HSE12 run on Y3PtAl3Si2 (P-62m), (10-10) surface, 5.9 Å film finished: vacuum work function = 3.23 eV
PET-OMAD-S (machine-learned potential) run on Ga₅HfMg₂ (C2/m, #12), Si_Ga defect (next to 8 Ga and 4 Hf), site fraction 1/20 finished: substitution energy E_sub = 0.15 eV
r2SCAN+SOC run on InTi₂N (R-3m, #166), (11-20) surface, 9.2 Å thick film finished: vacuum work function = 3.65 eV
MEAM (force field) run on Al₄Fe₃ (I4/mmm, #139), (100) surface, 5.9 Å thick film finished: specific surface energy = 1.68 J/m²
HSEsol+SOC run on Ta2RuAl3 (P63/mmc), (10-10) surface, 13.3 Å film finished: calculated E_gap = 0.00 eV
HSE06 run on Ag₃Pt (I4/mmm, #139), (100) surface, 4.0 Å thick film finished: vacuum work function = 4.51 eV
HSE06 run on TaTlRa₂O₆ (Fm-3m, #225), (110) surface, 12.0 Å thick film finished: calculated E_gap = 1.98 eV
HISS run on ZnNdAsO (P4/nmm, #129) finished: total magnetic moment per atom = 0.75 μB per atom
PBEsol+SOC run on ordered CuSi₀.₅Ge₀.₅O₃ (Pmm2, #25) finished: density of states N(E) averaged over approximately EF ± 0.4 eV = 0.408 states/eV per atom
PBEsol run on SnInPd₄Ca₂, (10-10)-oriented film, ~8 Å thick, outermost Ca replaced by Sr finished: vacuum work function = 3.26 eV
PBEsol run on Sr2CuFeO3S (P4/nmm) finished: density of states N(E) averaged over approximately EF ± 0.4 eV = 0.354 states/eV per atom, electron spin polarization in an energy window around EF = -70.78 %, largest local spin magnetic moment μ_spin = 3.281 Bohr magnetons; vs experimental value: ordered moment 3.42 μB (for Fe, 1.5 K, neutron powder diffraction)
PBEsol run on SnS (stannous sulfide) (I4/m, #87), (100) surface, 11.1 Å thick film finished: electron affinity (EA) = 4.07 eV; vs experimental value: SnS (orthorhombic (GeS-type, Pnma)): electron affinity 3.78 eV ((100) face, photoemission plus optical absorption)